Calculated properties

When AcSbSe3 [P21/c] is calculated with r2SCANh, the optical permittivity ε$_{opt}$ is 7.85, the frequency of the softest optical mode at the Brillouin-zone center is 39 1/cm and the highest Γ-point phonon frequency including LO–TO splitting is 238 1/cm.
When tetragonal Li$_{2}$Ti$_{3}$Pt$_{2}$AuIn$_{3}$ [I$\bar{4}$m2] is calculated with HSEsol, the optical permittivity ε$_{opt}$ is 19.12, the frequency of the softest optical mode at the Brillouin-zone center is 69 1/cm and the highest Γ-point phonon frequency including LO–TO splitting is 414 1/cm.
We ran HSE06, on the structure from r2SCAN+U on La3BeTiS7 [P63] and found that its optical permittivity ε$_{opt}$ is 6.46.
We ran r2SCANh on trigonal sodium niobium oxide (NaNbO$_{3}$) [P$\bar{3}$1c] and found that its optical permittivity ε$_{opt}$ is 3.70, its frequency of the softest optical mode at the Brillouin-zone center is -85 1/cm and its highest Γ-point phonon frequency including LO–TO splitting is 764 1/cm.
We ran HSE06 on TiO2 [P-31m] and found that its optical permittivity ε$_{opt}$ is 6.09, its frequency of the softest optical mode at the Brillouin-zone center is -186 1/cm and its highest Γ-point phonon frequency including LO–TO splitting is 822 1/cm. Experimentally, TiO2 (P42/mnm) has an electronic permittivity of 6.34 (average over crystal directions).
We ran r2SCAN+U on orthorhombic TiV$_{2}$O$_{7}$ [Cmmm] and found that its optical permittivity ε$_{opt}$ is 4.93, its wavenumber of the softest optical phonon is -181 1/cm, its highest Γ-point phonon frequency including LO–TO splitting is 1042 1/cm, its refractive index for light polarised along the slowest principal axis is 2.41 and its largest principal Born effective charge of Ti is 10.60 e.
We ran HSE06, on the structure from r2SCAN+U on rhombohedral TiVO$_{3}$ [R3c] and found that its optical permittivity ε$_{opt}$ is 9.46.
We ran r2SCAN+U on monoclinic UWO$_{6}$ [P2$_{1}$/c] and found that its optical permittivity ε$_{opt}$ is 3.88, its wavenumber of the softest optical phonon is 36 1/cm, its highest Γ-point phonon frequency including LO–TO splitting is 1001 1/cm, its refractive index for light polarised along the slowest principal axis is 2.06 and its largest principal Born effective charge of W is 5.76 e.
When orthorhombic LaO(O$_{3}$) [Pmn2$_{1}$] is calculated with HSE06, on the structure from r2SCAN+rVV10, the optical permittivity ε$_{opt}$ is 3.51.
We ran r2SCAN on monoclinic aluminum oxide (Al$_{2}$O$_{3}$) [C2/m] and found that its optical permittivity ε$_{opt}$ is 2.35, its frequency of the softest optical mode at the Brillouin-zone center is 100 1/cm and its highest Γ-point phonon frequency including LO–TO splitting is 982 1/cm. As measured, Al2O3 (phase not stated) has an electronic permittivity of 3.13.
When trigonal W$_{3}$O$_{6}$(BO$_{3}$)$_{2}$ [P$\bar{3}$] is calculated with r2SCAN, the optical permittivity ε$_{opt}$ is 4.92, the frequency of the softest optical mode at the Brillouin-zone center is -114 1/cm, the highest Γ-point phonon frequency including LO–TO splitting is 1319 1/cm, the largest principal Born effective charge of W is 11.07 e and the refractive index for light polarised along the slowest principal axis is 2.38.
We ran r2SCAN on hexagonal lithium strontium phosphate (LiSrPO$_{4}$) [P6$_{3}$] and found that its optical permittivity ε$_{opt}$ is 2.61, its frequency of the softest optical mode at the Brillouin-zone center is -55 1/cm and its highest Γ-point phonon frequency including LO–TO splitting is 1126 1/cm.
When BaYZrN₃ [C2/c] is calculated with HSEsol, the optical permittivity ε$_{opt}$ is 6.56, the frequency of the softest optical mode at the Brillouin-zone center is 57 1/cm and the highest Γ-point phonon frequency including LO–TO splitting is 781 1/cm.
When triclinic KNaSb$_{2}$Se$_{4}$ [P1] is calculated with r2SCAN, the optical permittivity ε$_{opt}$ is 6.49.
When monoclinic Ca$_{3}$HgTi$_{4}$O$_{12}$ [P2$_{1}$/m] is calculated with r2SCANh, the optical permittivity ε$_{opt}$ is 5.53, the frequency of the softest optical mode at the Brillouin-zone center is 56 1/cm and the highest Γ-point phonon frequency including LO–TO splitting is 821 1/cm.
We ran r2SCANh on orthorhombic LiAlTiO$_{4}$ [P2$_{1}$2$_{1}$2$_{1}$] and found that its optical permittivity ε$_{opt}$ is 3.64, its frequency of the softest optical mode at the Brillouin-zone center is 143 1/cm and its highest Γ-point phonon frequency including LO–TO splitting is 900 1/cm.